When rhombohedral Ni₃Be₂Sb₂ (space group No. 166) (spin-restricted) is calculated with r2SCAN+rVV10, the density is 6.84 g/cm³, the cohesive energy is 4.28 eV/atom and the states at Fermi level is 0.337 per eV per atom.
When monoclinic MnGa₂I₈ (space group No. 12) is calculated with r2SCAN+U+rVV10, the density is 4.68 g/cm³ and the energy above competing phases is 5 meV/atom.
When orthorhombic BaBiCuTe₃ (space group No. 63) is calculated with r2SCAN+rVV10, the calculated band gap is 0.96 eV.
When tetragonal Ta₇V₂O₉ (space group No. 123) is calculated with DFT-PBE, the net magnetic moment is 0.08 μB/atom.
When Fe2Al2O5(OH)3 (space group Pm) is calculated with r2SCAN+rVV10, the volume is 8.3 Å³/atom.
When monoclinic Co₂HTeO₆ (space group No. 4) is calculated with DFT (r2SCAN), the largest atomic moment is 2.80 μB, the magnetisation is 0.00 T and the lead of parallel spins over the best other order is -37 meV per magnetic atom.
We ran DFT (r2SCAN) on tetragonal LiNi₂Si₂ (space group No. 139) and found that its bulk modulus is 119 GPa.
In experiments on NaBiO2 (C2/c), the volume is 15.60 Å³/atom (diffraction). When orthorhombic NaBiO₂ (space group No. 72) is calculated with DFT (r2SCAN), the volume is 17.5 Å³/atom.
We ran DFT-PBE on half-Heusler MnNiSb (space group F-43m) and found that its formation energy is -0.18 eV/atom.
We ran r2SCAN+rVV10, harmonic on tetragonal LiBaInSb₂ (space group No. 119) (element: Ba) and found that its root-mean-square displacement of Ba along one axis at 298 K by r2SCAN is 0.140 Å.
We ran DFT (r2SCAN) on BaPt3Al4 (space group P4/mmm) and found that its formation energy is -0.98 eV/atom.
When tetragonal NaAgI₂ (space group No. 141) is calculated with hybrid DFT (HSE06), the calculated least direct gap is 3.85 eV.
We ran DFT (r2SCAN) on B4CS4 (space group I-4) and found that its density is 2.99 g/cm³, its energy above competing phases is 76 meV/atom and its cohesive energy is 5.26 eV/atom.
We ran r2SCAN+U on monoclinic Rb₂Fe(SO₄)F₂ (space group No. 11) and found that its calculated least direct gap is 2.96 eV.
We ran DFT-PBE on RuGa3 (space group P42/mnm) and found that its net magnetic moment is 0.00 μB/atom.
When monoclinic SrCu₂Mn₂S₄ (space group No. 10) is calculated with DFT (r2SCAN), the largest atomic moment is 3.81 μB, the magnetisation is 0.00 T and the lead of parallel spins over the best other order is -352 meV per magnetic atom.
We ran DFT (r2SCAN) on LaGeAsO6 (space group P312) and found that its net magnetic moment is 0.00 μB/atom.
We ran DFT (r2SCAN) on tetragonal MgPaF₆ (space group No. 87) and found that its calculated band gap is 1.82 eV.
When CdGeN2 (space group I-42d) is calculated with an optimally tuned hybrid with spin-orbit coupling, the calculated band gap is 2.08 eV.
When orthorhombic U₄BeSi₃ (space group No. 36) is calculated with DFT (r2SCAN), the calculated band gap is 0.00 eV.
We ran DFT (r2SCAN) on hexagonal FeCoB (space group No. 180) and found that its net magnetic moment is 1.23 μB/atom.
We ran DFT-PBE on monoclinic CsBaNbSe₄ (space group No. 11) and found that its density is 4.21 g/cm³, its energy above competing phases is -42 meV/atom and its cohesive energy is 4.22 eV/atom.
In experiments on FeO (Fm-3m), the ordered moment is 4.03 μB (for Fe, for the composition Fe₀.₉₉O, at 8 K, by neutron diffraction, on a powder). We ran r2SCAN+U on FeO (space group P21/c) and found that its largest atomic moment is 3.30 μB, its magnetisation is 0.00 T and its lead of parallel spins over the best other order is -82 meV per magnetic atom.
In experiments on BaSiO3 (orthorhombic, P212121), the density is 4.399 g/cm³ (298 K). When cubic perovskite barium metasilicate (space group No. 221) is calculated with PBE0, the calculated least direct gap is 4.05 eV, the density is 6.59 g/cm³ and the energy above competing phases is 552 meV/atom.
We ran DFT (r2SCAN) on RbCr2F6 (space group Fm-3m) and found that its net magnetic moment is 0.78 μB/atom.
We ran hybrid DFT (HSE06) on tetragonal Li₂BaAg₂S₃ (space group No. 115) and found that its calculated band gap is 2.22 eV.
We ran rev-vdW-DF2 on orthorhombic SiBrF₃ (space group No. 39) and found that its volume is 21.5 Å³/atom.
We ran DFT (r2SCAN) on cubic Gd₂PtBi (space group No. 221) and found that its density is 11.73 g/cm³, its energy above competing phases is 279 meV/atom, its cohesive energy is 4.91 eV/atom and its states at Fermi level is 0.65 per eV per atom.
When alpha-magnesium sulphate is calculated with hybrid DFT (HSE06), the calculated band gap is 7.79 eV.
We ran DFT (r2SCAN) on tetragonal HoRu₂Ge₂ (space group No. 139) and found that its density is 9.73 g/cm³, its energy above competing phases is -70 meV/atom and its states at Fermi level is 0.44 per eV per atom.
We ran r2SCAN+U on rhombohedral AlU₃O₆(OH)₆ (space group No. 148) and found that its shear modulus is 39.3 GPa and its Young's modulus is 91 GPa.
When triclinic rhenium heptafluoride (space group No. 2) is calculated with r2SCAN+rVV10, the net magnetic moment is 0.00 μB/atom.